| formula | space group | case | functional | remark | result | measured |
|---|---|---|---|---|---|---|
| LiYbAg2Sb2 | P-3m1 | - | LAK | - | density of states within about 0.4 eV of the Fermi energy 0.108 states/eV per atom | - |
| CaMgNbN3 | C2 | - | GGA-PBEsol | - | formation energy from the elements -1.18 eV per atom | - |
| RbBaP | F-43m | - | PET-OMat-S (machine-learned potential) | - | Hill-averaged shear modulus G_H 7.04 GPa; isotropic Young's modulus in the Voigt–Reuss–Hill (VRH) scheme 19.22 GPa; single-crystal elastic constant C11 43.81 GPa; single-crystal elastic constant C12 13.86 GPa; single-crystal elastic constant C44 4.02 GPa; highest Γ-point phonon frequency of the simulation cell 154.9 cm⁻¹ | - |
| Co3Ni3Cu2 | Pmm2 | 1 + 1 superlattice | EAM (force field) | - | B_0 161 GPa | - |
| LiPdCu6 | P4/nmm | 2 + 2 superlattice | v2-sregTM | - | density of states within about 0.4 eV of the Fermi energy 0.319 states/eV per atom | - |
| Au2InSn | P-6m2 | 1 + 1 superlattice | r2SCAN+D3(BJ)-ATM | - | formation energy from the elements -0.22 eV per atom | - |
| 1T-MnSe2 | P-3m1 | - | rev-vdW-DF2 | - | formation energy from the elements -0.46 eV per atom | MnSe2 (Pa-3): formation enthalpy -40 kcal/mol |
| Sc4CuAuZnAl | R3m | 1 + 1 superlattice | r2SCAN meta-GGA | - | computed VBM–CBM gap 0.00 eV | - |
| SmOBr | P4/nmm | - | OFR2 | doubtful: it includes the strain energy of another functional's geometry | formation energy from the elements -2.86 eV per atom | formation enthalpy -941.3 kJ/mol (with estimated heat capacities, at 298 K, by Knudsen effusion) |
| Zr2Ta2Pt4SiGe3 | P1 | 2 + 2 superlattice | PET-OMAD-S (machine-learned potential) | - | B_0 189 GPa | - |
| BaSrCd2Sb4 | P4mm | 1 + 1 superlattice | PET-OMAD-S (machine-learned potential) | - | formation energy from the elements -0.60 eV per atom | - |
| AgAuAl2 | Pm | 1 + 1 superlattice | HSE06 hybrid DFT | - | formation energy from the elements -0.22 eV per atom | - |